Simulation summary

We ran MACE-MPA-0 (machine-learned potential) on Cu1 La1 O1 S1 in P4/nmm (remark: without LO-TO splitting) and found that its highest Γ-point phonon frequency is 446 cm-1.
When As3 Cs4 P1 Si2 in Cm is calculated with r²SCAN, the ΔEf is -0.62 eV atom⁻¹.
When ordered Mg0.2Cd0.8Se in R3m ((0001) in-plane biaxial strain of +1.2%) is calculated with r²SCAN, the calculated band gap is 1.28 eV.
We ran optB88-vdW on LaGa2 in P6/mmm and found that its average volume per atom is 23.9 Å³/atom. Experiment gives LaGa2 (P6/mmm) a volume of 23.79 Å³/atom (diffraction).
When TaPd2Pt in P4/mmm is calculated with LDA (remark: without LO-TO splitting), the highest Γ-point phonon frequency is 211 cm-1.
When Ag3Pt4Zn intermetallic in I4/mmm (keeping the Mg3Pt4Zn lattice) is calculated with PET-OMAD-S (machine-learned potential), the lowest optical-branch frequency at the BZ center (negative for an imaginary mode) is 83.43 cm-1.
We ran MACE-MPA-0 (machine-learned potential) on Al2 As3 In2 Sb1 in P-4m2 (uniaxial [001] strain of -0.75%) (remark: without LO-TO splitting) and found that its highest Γ-point phonon frequency is 318 cm-1.
When Ta4V2C3 in P3m1 is calculated with PBEsol, the lowest optical-branch frequency at the BZ center (negative for an imaginary mode) is 57.92 cm-1, the phonon-limited basal-plane resistivity at 300 K is 27.05 μΩ·cm, the phonon-limited electrical resistivity ρc at 300 K is 29.59 μΩ·cm, the λe-ph is 0.175 and the electron mean free path at 300 K is 12.48 nm.
When Ca2 F1 P1 in Pmmn is calculated with r²SCAN, the lowest optical-branch frequency at the BZ center (negative for an imaginary mode) is 97.47 cm-1.
When In2 S4 Te1 in C2/m ((001) in-plane biaxial strain of -2.25%) is calculated with LDA (remark: without LO-TO splitting), the highest Γ-point phonon frequency is 353 cm-1.
When LuScIn2N4 in R-3m is calculated with SCAN+rVV10, the orientationally averaged effective hole mass (harmonic average) is 0.411 m_0.
We ran rigid-ion Morse (force field) on Zn5NiO6 in C2/m and found that its bulk elastic modulus is 191 GPa.